LDA gives a sheet of 1T-PtSe2 (P-3m1) (1 layer) an electron affinity (EA) of 4.55 eV.

HSE predicts that a (110) slab of sphalerite (zinc sulphide) (film thickness 7.6 Å) has an electron affinity (EA) of 3.04 eV. Experimentally, it has an electron affinity of 3.8 eV ((110) face, photoemission ionisation energy minus band gap).

GGA-PBEsol gives a two-dimensional (2D) nanosheet of indium monotelluride (InTe) an electron affinity (EA) of 3.85 eV.

HSE gives a (11-20) slab of trigonal In3PAs2 (P3m1) (film thickness 4.3 Å) an electron affinity (EA) of 3.30 eV.

PBE0@PBE gives a (10-10) slab of hexagonal magnesium sulfide (MgS) (P6_3mc) (film thickness 6.9 Å) an electron affinity (EA) of 2.52 eV.

GGA-PBEsol gives a (010) slab of monoclinic ordered In0.5Ga0.25Al0.25As0.75P0.25 (Cm) (film thickness 8.2 Å) an electron affinity (EA) of 4.05 eV.

r²SCAN+D3(BJ) predicts that a (010) slab of orthorhombic ordered HgSe0.5Te0.5 (Pmc2_1) (film thickness 7.7 Å) has an electron affinity (EA) of 4.44 eV.

PBE0@PBE gives a two-dimensional (2D) nanosheet of monoclinic In3Ga3Se5Te (Cm) (N = 2 layers) (remark: doubtful) an electron affinity (EA) of 3.52 eV.

LDA predicts that a (11-20) slab of rhombohedral ordered Mg0.2Zn0.8S (R3m) (film thickness 7.8 Å) has an electron affinity (EA) of 3.46 eV.

PBE+D3 predicts that the (010) surface of InAlN2 (Pna21) (6.6 Å film) has an electron affinity (EA) of 4.20 eV.

WC gives a two-dimensional (2D) nanosheet of CdPb2Br6 an electron affinity (EA) of 3.97 eV.

GGA-PBEsol predicts that a (010) slab of orthorhombic ordered Ge0.5Si0.5O2 (Cmmm) (film thickness 9.2 Å) has an electron affinity (EA) of 5.48 eV.

LDA predicts that a two-dimensional (2D) nanosheet of rhombohedral bismuth telluride (Bi2Te3) (R-3m) (thickness 1 layer) has an electron affinity (EA) of 4.50 eV. Measurements on Bi2Te3 (R-3m) find an electron affinity of 5.2 eV.

GGA-PBEsol predicts that a (110) slab of tetragonal chromium tantalate (CrTaO4) (I4_1md) (film thickness 9.3 Å) has an electron affinity (EA) of 5.16 eV.

HSE gives a (001) slab of rock-salt calcium sulfide (film thickness 14.1 Å) an electron affinity (EA) of 1.98 eV.

r²SCAN+D3(BJ) predicts that a two-dimensional (2D) nanosheet of trigonal MoSSe (P-3m1) (thickness 1 layer) (remark: doubtful) has an electron affinity (EA) of 4.53 eV.

HSE06@PBE predicts that a (100) slab of tetragonal KMgAs (P4/nmm) (film thickness 9.2 Å) has an electron affinity (EA) of 2.41 eV.

HSE03 predicts that a neutral In_Ga center in a sheet of ordered In0.5Ga0.5Se (supercell size: 48 atoms) (remark: doubtful) has an electron affinity (EA) of 3.44 eV.

HSE06@PBE predicts that a (10-10) slab of 2H-silicon carbide (slab thickness 10.7 Å, H-passivated) has an electron affinity (EA) of 1.79 eV.

LDA predicts that a sheet of PbSeO3 (P21/m) (3 layers) has an electron affinity (EA) of 3.16 eV.

LDA gives the (11-20) surface of SnSiGe2 (R3m) (4.2 Å film, hydrogen-capped) an electron affinity (EA) of 3.32 eV.

GGA-PBEsol predicts that a (100) slab of tetragonal double perovskite Sr2GaSbO6 (film thickness 8.3 Å) has an electron affinity (EA) of 4.82 eV.

GGA-PBEsol gives a sheet of PbS an electron affinity (EA) of 2.86 eV.

LDA gives a two-dimensional (2D) nanosheet of 2H-tungsten ditelluride (N = 2 layers) an electron affinity (EA) of 3.72 eV.